Computed values

Ni1 Ru1 Si4 [R-3m, #166] (at a pressure of 8 GPa) was studied in vdW-DF-cx, where its density of states within about 0.2 eV of the Fermi level equals 0.329 states/eV per atom.
Within GW (G0W0@PBE), rocksalt ZnO is found to have a calculated smallest direct gap of 3.451 eV. As measured, ZnO (P63mc) has a band gap of 3.44 eV (0 K).
Within DFT-r2SCAN, S4 Sn1 Zr1 [Cmmm, #65] is found to have a volume of 23.2 Å³ per atom.
A free-standing 2D crystal of Bi2 In3 Sb2 Sc1 Te12 (biaxially strained in plane by +3%) was studied in DFT-PBE, where its electron affinity equals 5.00 eV.
Cl2 Mg1 [Pnnm, #58] was studied in vdW-DF-C09 (remark: without LO-TO splitting), where its top optical phonon equals 333 cm⁻¹.
CuPt-ordered GaP0.5As0.5 was studied in DFT-PBE, where its energy of formation equals -0.38 eV per atom.
Al2 Mg1 O6 Zr1 [R32, #155] was studied in DFT-PBE, where its lattice constant a equals 5.147 Å, its lattice constant c equals 12.65 Å, its density equals 4.558 g/cm³, its mean distance to the nearest neighbour equals 1.924 Å, its shortest distance from O to its first shell of neighbours equals 1.887 Å and its longest distance from O to its first shell of neighbours equals 2.015 Å.
Within WC, Mg2 O6 Sn1 Zr1 [Fm-3m, #225] (remark: doubtful) is found to have a hole mass (harmonic mean over directions) of 1.508 m_e.
Within DFT-PBE, Ba2 O6 Ti1 Zr1 [P4/mmm, #123] (initial structure: P4/mmm) is found to have a calculated band gap of 2.18 eV. Experimentally, Ba2 O6 Ti1 Zr1 (alloy, Pm-3m) has a band gap of 3.3 eV (diffuse reflectance).
Within PET-OMat-S (machine-learned potential), Au1 Li1 Mg1 Pd1 [F-43m, #216] (remark: without LO-TO splitting) is found to have a top optical phonon of 343 cm⁻¹.
Al1 As3 Ga4 P2 [R3m, #160] ((0001) in-plane biaxial strain of -1%) was studied in GFN1-xTB (tight binding), where its energy relative to the unstrained cell equals 1.957 meV/atom and its mean in-plane stress, positive in tension equals -1.399 GPa.
ordered SnSe1.25S0.75 [Cm, #8] ((010) in-plane biaxial strain of +2%) was studied in DFT-PBEsol, where its volume equals 26.0 Å³ per atom.
Al2Ga2NAs3 [Pm] was studied in vdW-DF-cx (remark: doubtful: it includes the strain energy of another functional's geometry), where its energy of formation equals -0.38 eV per atom.
Al1 As2 Ga2 P1 [I-4m2, #119] was studied in TPSS, where its volume equals 22.3 Å³ per atom.
w-BN [P6_3mc, #186] (+3% (0001) biaxial strain, out-of-plane dimension fixed) was studied in PET-MAD-S 1.6 (machine-learned potential), where its energy relative to the unstrained cell equals 31.87 meV/atom and its mean in-plane stress, positive in tension equals 27.04 GPa.
Within DFT-r2SCAN, Nb1 W1 [Cmmm, #65] (under uniaxial strain of -0.75% in the [010] direction) is found to have a volume of 16.7 Å³ per atom.